crystal	symmetry	system	functional	remark	result	experimental value
InAl₆P₆As	R3m, no. 160	-	HSE06 hybrid DFT	-	ΔHf -0.65 eV atom⁻¹	-
Sc₂InAl₃N₆	Pm, no. 6	-	SevenNet-l3i5 (machine-learned potential)	-	bulk modulus K 205 GPa	-
ordered AlP₀.₂₅As₀.₅Sb₀.₂₅	R3m, no. 160	-	mTASK	-	theoretical direct band gap 2.276 eV	-
Mg₂NiN₂	C2/m, no. 12	+3% (001) biaxial strain	r2SCAN meta-GGA	-	minimum optical phonon frequency ω_min at the Γ point (imaginary modes negative) 138.4 cm^-1	-
SrHgSi	P6₃/mmc, no. 194	+0.8% uniaxial strain parallel to [0001]	DFT-LDA	-	minimum optical phonon frequency ω_min at the Γ point (imaginary modes negative) 39.85 cm^-1	-
HfZrN₂O	I4mm, no. 107	-	HSE06 hybrid DFT	-	theoretical bandgap 2.85 eV	-
Hf₅Te	C2/m, no. 12	-	DFT-LDA	doubtful: it includes the strain energy of another functional's geometry	ΔHf -0.14 eV atom⁻¹	-
Cd₆Te₃S₂Se	Cm, no. 8	-	HSE06 hybrid DFT	-	ΔHf -0.67 eV atom⁻¹	-
Zn₂PdPt₃Si₄	C2, no. 5	-	r2SCAN meta-GGA	-	mean bond length at the Pt site for 9-fold coordination 2.612 Å; mean bond length at the Pd site for 9-fold coordination 2.620 Å	-
ordered HfZrCo₂Zn₀.₅Cd₀.₅	C2, no. 5	-	DFT (PBEsol)	-	bulk modulus K 157 GPa	-
ordered Ba₂InAl₀.₅Ga₀.₅O₅	Imm2, no. 44	-	DFT (PBEsol)	-	G_VRH 53.78 GPa; Young's modulus (Voigt–Reuss–Hill average) 138.7 GPa; maximum zone-centre phonon frequency ω_max of the modelled cell 798.0 cm^-1; energy of mixing ΔE_mix (reference states: Ba₂InGaO₅ and Ba₂InAlO₅, both in space group Ima2) -0.314 meV per atom; Voigt-Reuss-Hill Poisson ratio ν_VRH 0.289; speed of sound (longitudinal, polycrystalline) 5.390 km s⁻¹	-
RbH (rubidium hydride)	P6₃/mmc, no. 194	-	HSE06 hybrid DFT	-	theoretical bandgap 3.80 eV	RbH (Fm-3m): optical gap = 4.91 eV (at an unstated temperature, by optical transmission)
CsNdSe₂	R3̄m, no. 166	-	HSE06 hybrid DFT	-	theoretical bandgap 2.59 eV	-
AlB2-type tantalum diboride	-	-3% uniaxial strain parallel to [112̄0]	WC	-	volume per atom 8.9 Å3/atom	unstrained TaB2 (P6/mmm): volume = 8.81 Å³/atom (diffraction)
Mg₂FeH₆ (magnesium iron hexahydride)	Fm3̄m, no. 225	at 20 gigapascals	PET-OMAD-S (machine-learned potential)	-	bulk modulus K 146 GPa	Mg2FeH6 (Fm-3m): bulk modulus = 75.4 GPa (powder, high-pressure synchrotron X-ray diffraction)
Na2Li4PSb	Pmm2	-	PET-MAD-S 1.6 (machine-learned potential)	-	bulk modulus K 24 GPa	-
CaPt3B2	P6/mmm	-	DFT (PBEsol)	-	stiffness matrix element C33 345.6 GPa; stiffness matrix element C44 92.81 GPa; orientationally averaged unscreened plasma frequency 5.493 eV; free-carrier plasma energy in the ab plane 3.790 eV; c-axis Drude plasma frequency 7.860 eV; orientationally averaged ρλ figure of merit 13.38 10⁻¹⁶ Ω m²	-
MoW₂N₆	C222, no. 21	-	BEEF-vdW	doubtful	harmonic mean of the directional hole effective masses 0.743 m_0	-
ScCdAg₂	P4mm, no. 99	-	r2SCAN+SOC	-	ΔHf -0.18 eV atom⁻¹	-
WHfTaC₃	Imm2, no. 44	-	PET-OMAD-S (machine-learned potential)	-	G_VRH 138.1 GPa; Young's modulus (Voigt–Reuss–Hill average) 358.4 GPa; Voigt-Reuss-Hill Poisson ratio ν_VRH 0.297; speed of sound (longitudinal, polycrystalline) 5.745 km s⁻¹; aggregate shear-wave velocity VS 3.085 km s⁻¹; Debye temperature from elastic wave velocities 460.5 K	-
ordered Sn₀.₂₅Ge₀.₁₂₅Si₀.₆₂₅	P3m1, no. 156	+1.6% (0001) biaxial strain	HISS+SOC	doubtful	theoretical bandgap 0.26 eV	-
ordered In₀.₅Ga₀.₅I₃	C2, no. 5	-	HSE06+D3(BJ)	-	electron effective mass m* 0.68 m_0	-
ordered SrTe₀.₂₅Se₀.₇₅	R3̄m, no. 166	-	r2SCAN meta-GGA	-	volume per atom 32.5 Å3/atom	-
BiAlF₆	R3̄, no. 148	in the unit cell of BiGaF₆	DFT (PBEsol)	without LO-TO splitting	highest optical phonon frequency at Γ 591 cm^-1	-